Calculated properties

| Formula | Space group | Case | expt. | Functional | Remark | Result |
|---|---|---|---|---|---|---|
| Bi₂Sr₄Se | #139 | - | - | r²SCAN | - | V/N 40.1 Å³ per atom |
| CdO | #225 | +2% biaxial strain in the (110) plane, other dimensions held | unstrained CdO (Fm-3m): smallest direct gap = 2.28 eV (100 K, thermoreflectance) | HSE06 | doubtful | computed direct band gap 1.960 eV |
| GaRh₂YSi | #129 | - | - | PBEsol+DMFT | - | computed electronic band gap 0.00 eV |
| PuNa₃O₄ | #69 | - | volume = 13.32 Å³/atom (298 K, diffraction) | PBE0 | - | V/N 13.2 Å³ per atom |
| HfScP₂ | #166 | - | - | PBEsol | - | electronic DOS in a window of about ±0.2 eV centered on the Fermi energy 0.351 states/eV per atom; average Fermi velocity 6.784 10⁵ m/s; arithmetic mean of the Voigt and Reuss shear moduli 80.14 GPa; Young's modulus (Voigt–Reuss–Hill average) 199.0 GPa; elastic constant C11 230.8 GPa; elastic constant C12 63.65 GPa |
| TaAlSr₂O₆ | #123 | P4/mmm order with 33% unlike pairs | - | HSE06 | - | median optical transition energy E_med 11.11 eV; configurational energy (Fm-3m ordering taken as zero) 55.53 meV per atom |
| AlIn₃P₂Sb₂ | #115 | - | - | HSE06 | - | computed electronic band gap 0.82 eV |
| In₂LiS₃I | #8 | - | - | PET-OMAD-S (machine-learned potential) | - | lowest optical-branch frequency at the BZ center (negative for an imaginary mode) 28.45 1/cm |